First-principles data

WTe2, sheet, -0.8% uniaxial strain in its plane, at right angles to a shortest lattice vector by PW91 -> computed band gap 1.08 eV
ordered AlP0.5Sb0.5 (#160), at a pressure of 0.5 GPa by GGA-PBEsol -> computed band gap 0.35 eV
trechmannite (AgAsS2), +2% (0001) biaxial strain by HSE06@PBE -> computed band gap 1.94 eV; vs experiment: unstrained AgAsS2 (phase not stated): band gap 2.08 eV (295 K, indirect, polarization perpendicular to crystal axis, indirect absorption edge)
YGaS3 (#161), at a pressure of 0.5 GPa by PBE0@PBE -> computed band gap 3.84 eV
WS2 (#194), uniaxial strain ε = +1% along [11-20] by GGA-PBE -> computed band gap 0.88 eV; vs experiment: WS2 (layered van der Waals crystal, P63/mmc): band gap 1.4 eV (300 K, ionic liquid-gated ambipolar transistor transfer curves)
ordered Sn0.375Si0.625 (#8) by HSE06@PBE -> computed band gap 0.65 eV
ordered Sn0.25Si0.75 (#115) by DFT-LDA (remark: doubtful: the gap is so narrow that the bands may be crossed or inverted) -> computed band gap 0.09 eV
AgCu3O2 (#166), at a pressure of 8 GPa by GW (G0W0 from PBE) (remark: doubtful: the step to a band edge, which was taken from another method's bands, may not hold here) -> computed band gap 1.21 eV
ordered MoS0.5Se1.5 (#156), +0.75% (0001) biaxial strain by GW (G0W0 from PBE) -> computed band gap 0.96 eV
MoTe2, isolated sheet by rSCAN -> computed band gap 0.00 eV
Mn3PdNi4 (#65) by DFT-LDA -> computed band gap 0.00 eV
NbPtS4 (C2/m), at 1.5 GPa by DFT-LDA -> computed band gap 0.00 eV
La2ScBiO6 (#225) by HSEsol -> computed band gap 0.82 eV
ordered In0.5Sc0.5N (#156) by GW (G0W0 from LDA) -> computed band gap 2.32 eV
KNi2In9 (#191), -1% (11-20) biaxial strain by GGA-PBE -> computed band gap 0.00 eV
ZnIn2Se4 (#39) by HSE06@PBE -> computed band gap 1.74 eV; vs experiment: ZnIn2Se4 (I-4): band gap 1.82 eV